Task: estimate the WC result for KNaLi2Te2 (P4mm).
Answer: atomic volume 27.2 Å^3/atom

Q: What does PBEsol give for cubic LiCu2Si (No. 225) (external pressure of 20 GPa)?
A: The atomic volume is 10.1 Å^3/atom.
Measurements on LiCu2Si (Fm-3m) at ambient pressure find a volume of 12.04 Å³/atom (diffraction).

Q: What does PET-MAD-S 1.6+D3(BJ) (machine-learned potential) give for triclinic CdAlGaSe3Te (No. 1) (+1.5% biaxial strain parallel to (100))?
A: The atomic volume is 27.6 Å^3/atom.

Q: What does vdW-DF-cx give for Cs2LaBiSe4 (P2/m)?
A: The atomic volume is 34.7 Å^3/atom.

Q: What does HSE03 give for tetragonal LaFeGa5 (No. 123) (remark: not the ground state; doubtful)?
A: The atomic volume is 18.6 Å^3/atom.

Q: What does r2SCAN give for tetragonal Na2InGaSe4 (No. 82) (external pressure of 0.5 GPa)?
A: The atomic volume is 27.8 Å^3/atom.

Q: What does PET-MAD-S 1.6+D3(BJ) (machine-learned potential) give for ScClIBr (C2)?
A: The atomic volume is 32.9 Å^3/atom.

Task: estimate the OFR2 result for NbVRe2 (Fm-3m).
Answer: atomic volume 14.9 Å^3/atom

Q: What does SevenNet-l3i5 (machine-learned potential) give for tetragonal LaScSb (No. 129)?
A: The atomic volume is 29.0 Å^3/atom.

Q: What does r2SCAN give for tetragonal Hf2SnSb3 (No. 115)?
A: The atomic volume is 23.8 Å^3/atom.

Q: What does rVV10 give for hexagonal platinum disulfide (No. 186)?
A: The atomic volume is 19.8 Å^3/atom.
Measurements on PtS2 (P-3m1) find a volume of 18.26 Å³/atom (diffraction).

Task: estimate the HSE12 result for tetragonal Mg2Zr2Al (No. 139).
Answer: atomic volume 21.1 Å^3/atom

Task: estimate the HSE12 result for tetragonal SrHg3Ga (No. 107).
Answer: atomic volume 25.6 Å^3/atom

Task: estimate the HSE06 result for CuAu-ordered copper indium sulfide (No. 115) (-0.5% biaxial strain parallel to (001)).
Answer: atomic volume 21.5 Å^3/atom
In the lab, unstrained CuInS2 (I-42d) shows a volume of 21.04 Å³/atom (diffraction).

Q: What does r²SCAN+rVV10 give for MnCo4Ga3 (R-3m) (-1.2% biaxial strain in the (0001) plane)?
A: The atomic volume is 11.3 Å^3/atom.

Q: What does rVV10 give for trigonal TiMo3S6Te2 (No. 156) (-1.5% biaxial strain parallel to (0001))?
A: The atomic volume is 20.2 Å^3/atom.